Simulation summary

As measured, MgAuSn (F-43m) has a volume of 21.95 Å³/atom (diffraction).
Q: What does DFT (r2SCAN) give for half-Heusler MgAuSn [F$\bar{4}$3m]?
A: The volume is 22.2 Å³ per atom.

Q: What does r2SCAN+rVV10 give for Ru1 S1 Te1 [P2$_{1}$3]?
A: The volume is 18.3 Å³ per atom.

Task: estimate the DFT (r2SCAN) result for O13 Ti5 W1 [P$\bar{1}$].
Answer: volume 10.7 Å³ per atom

Q: What does rev-vdW-DF2 give for N1 Zr2 [R$\bar{3}$m]?
A: The volume is 16.2 Å³ per atom.

Task: estimate the DFT (r2SCAN) result for La3 Na1 O4 [I4$_{1}$32] (ISPIN = 1).
Answer: volume 16.4 Å³ per atom

Task: estimate the r2SCAN+rVV10 result for Ge1 Pd1 Se1 [Pca2$_{1}$].
Answer: volume 18.5 Å³ per atom

Q: What does r2SCAN+U give for O8 V2 W1 [Pmmn]?
A: The volume is 12.9 Å³ per atom.

Task: estimate the DFT (r2SCAN) result for Be1 S2 Zn1 [P$\bar{4}$m2].
Answer: volume 16.9 Å³ per atom

Task: estimate the DFT (r2SCAN) result for HfTiO4 [Pca21].
Answer: volume 11.2 Å³ per atom

Experiment gives SrCN2 (R-3m) a volume of 17.12 Å³/atom (293 K, diffraction).
Q: What does r2SCANh give for beta-SrCN$_{2}$?
A: The volume is 17.1 Å³ per atom.

Task: estimate the r2SCAN+rVV10 result for AuZn2AlPo4 [I-42m].
Answer: volume 32.0 Å³ per atom

Q: What does r2SCAN+rVV10 give for Cd1 Mg3 Po4 [Pmn2$_{1}$]?
A: The volume is 36.7 Å³ per atom.

When NiCd (Fd-3m) is measured, the volume is 15.41 Å³/atom (293 K, diffraction).
Q: What does DFT (r2SCAN) give for NiCd [Fd-3m]?
A: The volume is 15.2 Å³ per atom.

Task: estimate the hybrid DFT (HSE06) result for Ba2HfO4 [I4/mmm].
Answer: volume 16.7 Å³ per atom

Task: estimate the DFT (r2SCAN) result for Ba1 Bi1 Rb1 [P$\bar{6}$2m].
Answer: volume 47.4 Å³ per atom

Q: What does DFT (r2SCAN) give for ZnB4Se3 [P-43m]?
A: The volume is 14.3 Å³ per atom.